At the PET-OMat-S (machine-learned potential) level, Au2PtTi (P4/mmm, no. 123) shows a V/N of 16.7 Å3/atom.

According to DFT-LDA, CsIF (I4/mmm, no. 139) has a V/N of 30.5 Å3/atom.

According to DFT-LDA, Pd2InF8 (C2/m) (+0.5% uniaxial strain along [010]) has a V/N of 12.4 Å3/atom.

At the PET-OMat-S (machine-learned potential) level, spinel CdIn2O4 (Fd-3m) (-2% biaxial strain in the (110) plane) shows a V/N of 14.2 Å3/atom. In experiments on unstrained CdIn2O4 (Fd-3m), the volume is 13.75 Å³/atom (diffraction).

At the BEEF-vdW level, B19 TiPd (Pmma) shows a V/N of 15.9 Å3/atom. As measured, TiPd (Pm-3m) has a volume of 16.08 Å³/atom (diffraction).

At the r2SCAN+SOC level, A15 Nb3Ge (Pm-3n, no. 223) (uniaxially strained by -1.5% along [110]) shows a V/N of 17.0 Å3/atom. As measured, unstrained Nb3Ge (Pm-3n) has a volume of 17.25 Å³/atom (diffraction).

At the GGA-PBEsol level, Sc2SnSe4 (C2/m) shows a V/N of 25.7 Å3/atom.

According to GGA-PBEsol, ordered Cd0.75Zn0.25Se (P-43m, no. 215) (at p = 10 GPa) has a V/N of 23.3 Å3/atom.

At the MACE-MPA-0 (machine-learned potential) level, SrCdCu4O6 (Pmm2) shows a V/N of 13.1 Å3/atom.

According to r2SCAN+rVV10+SOC, TaW3 (P4/nmm) has a V/N of 16.2 Å3/atom.

According to r2SCAN+SOC, epsilon-TaN (P-62m, no. 189) (at p = 2 GPa) has a V/N of 11.3 Å3/atom. In the lab, TaN (P-62m) at ambient pressure shows a volume of 11.34 Å³/atom (diffraction).

According to GGA-PBEsol, Pt5W (P2/m, no. 10) has a V/N of 15.1 Å3/atom.

According to rev-vdW-DF2, PdAuTi6 (Pm-3, no. 200) has a V/N of 16.1 Å3/atom.

At the BEEF-vdW level, CuInSn2O6 (R3) shows a V/N of 13.1 Å3/atom.

At the PET-OMAD-S (machine-learned potential) level, Ta2SiGe (Amm2) shows a V/N of 15.6 Å3/atom.

According to GGA-PBEsol, AuCuSc10 (I4/mmm, no. 139) has a V/N of 21.8 Å3/atom.

At the r²SCAN level, Fe5Mn3 (R32, no. 155) shows a V/N of 13.2 Å3/atom.

At the r²SCAN level, CuInSb (P3m1) shows a V/N of 22.6 Å3/atom.

According to r²SCAN, YNaAs2O7 (C2, no. 5) has a V/N of 14.4 Å3/atom.

According to r²SCAN, CoFeMn2Ba2P4 (C222, no. 21) (at p = 3 GPa) has a V/N of 17.4 Å3/atom.

According to PET-OMAD-S (machine-learned potential), monteponite (CdO) (under biaxial strain of +0.8% in the (001) plane) has a V/N of 13.1 Å3/atom. Experimentally, unstrained CdO (Fm-3m) has a volume of 12.94 Å³/atom (diffraction).

According to r²SCAN, Zn2Sr2O2SeTe (P3m1, no. 156) has a V/N of 22.0 Å3/atom.

According to revTPSS, AlCsO2 (I41/amd, no. 141) has a V/N of 16.9 Å3/atom. Experimentally, AlCsO2 (Fd-3m) has a volume of 16.60 Å³/atom (diffraction).

At the HSE level, IrFrF6 (R-3, no. 148) shows a V/N of 20.6 Å3/atom.